First-principles data

r²SCAN+SOC gives Ba2Ag [I4/mcm] a volume of 43.8 A^3/atom. r2SCAN meta-GGA predicts that La4Se3SCl4 [Pm] (+2.4% biaxial strain in the (001) plane) has a volume of 25.9 A^3/atom. HSEsol predicts that Sc3RuAg2 [P4/mmm] (+2% uniaxial strain along [001]) has a volume of 18.5 A^3/atom. DFT (PBEsol) predicts that GaAlB3N5 [R3m] (-0.75% biaxial strain in the (0001) plane) has a volume of 7.7 A^3/atom. MACE-MPA-0 (machine-learned potential) predicts that BaAgGa3 [I4mm] (+1.6% biaxial strain in the (001) plane) has a volume of 24.0 A^3/atom. HSE06 hybrid DFT predicts that Y6C3Se2S [C2/m] has a volume of 19.7 A^3/atom. r2SCAN meta-GGA predicts that Hg4STe3 [P3m1] has a volume of 33.1 A^3/atom. PET-OMat-S (machine-learned potential) gives Ga2B4As3Sb3 [P3m1] a volume of 19.3 A^3/atom. HSE06 hybrid DFT gives AgZn2InO4 [I-42m] (-3% uniaxial strain along [110]) a volume of 13.8 A^3/atom. rSCAN predicts that GaAl2P2As [Imm2] has a volume of 21.2 A^3/atom. HSE06 hybrid DFT gives alpha-ThSi2-type LaGe2 [I41/amd] a volume of 23.9 A^3/atom. r2SCAN meta-GGA gives Ga2AlAs3 [C222] a volume of 22.8 A^3/atom. r2SCAN meta-GGA predicts that SrMg5Te6 [C2/m] has a volume of 28.2 A^3/atom. HSE06+D3(BJ) gives ZnPS3 [C2/m] a volume of 18.9 A^3/atom. LAK predicts that AlB2N3 [I-4m2] (at 1.5 GPa) has a volume of 7.3 A^3/atom. r²SCAN+SOC gives W2TaSi6 [Fmmm] a volume of 13.7 A^3/atom. HSE06 hybrid DFT predicts that BaMgTe2 [R-3m] has a volume of 34.0 A^3/atom. HSEsol predicts that LiGaCl4 [I-4] has a volume of 27.0 A^3/atom. r2SCAN meta-GGA predicts that InAl3Ga2N6 [Cm] has a volume of 11.5 A^3/atom. optB86b-vdW predicts that ruthenium diboride [Pmmn] (-0.5% biaxial strain in the (010) plane) has a volume of 8.9 A^3/atom. Experimentally, unstrained RuB2 (Pmmn) has a volume of 8.97 Å³/atom (diffraction). DFT (PBEsol) gives InAu2Bi [Pm] (at 8 GPa) a volume of 20.7 A^3/atom. r2SCAN meta-GGA gives Ce4Mn4SiGe3 [I4mm] (at 10 GPa) a volume of 17.4 A^3/atom. MS1 gives sodium lanthanum titanate [R3] (remark: doubtful) a volume of 11.6 A^3/atom. DFT-LDA gives Ti5Pt3 [Im-3m] a volume of 14.9 A^3/atom. DFT (PBEsol) gives NiCuTe [F-43m] a volume of 16.1 A^3/atom. HSE06 hybrid DFT predicts that Sr4SiGeO8 [F222] has a volume of 15.6 A^3/atom. r²SCAN+D3(BJ) gives In3GaGe4O14 [R-3m] a volume of 10.2 A^3/atom. rVV10 predicts that 1T-SnSe2 [P-3m1] (+2.25% uniaxial strain along [1-100]) has a volume of 27.2 A^3/atom. When unstrained SnSe2 (P-3m1) is measured, the volume is 25.64 Å³/atom (diffraction). PET-MAD-S 1.6 (machine-learned potential) gives YAgSSe [Cmm2] a volume of 23.2 A^3/atom. r²SCAN-L predicts that Cs2NaAsBr2Cl4 [I4/mmm] has a volume of 30.4 A^3/atom. DFT (PBEsol) predicts that SrCa3Ge2O8 [Pm] has a volume of 12.1 A^3/atom. optB88-vdW predicts that RbKSrCaSb2 [Pmm2] has a volume of 42.0 A^3/atom.